Calculated properties

DFT-r2SCAN gives Ra3BaSi2O4 [P21/m] (no spin) a volume per atom of 24.2 Å3/atom. DFT-r2SCAN gives CaBiF<sub>7</sub> [C2/c, no. 15] a volume per atom of 14.2 Å3/atom. DFT-PBE gives Hf [Pm-3n] a volume per atom of 22.5 Å3/atom. As measured, Hf (P63/mmc) has a volume of 22.35 Å³/atom (diffraction). DFT-r2SCAN predicts that LiBeAs [R3m, no. 160] has a volume per atom of 13.9 Å3/atom. Measurements on LiBeAs (P4/nmm) find a volume of 14.57 Å³/atom (diffraction).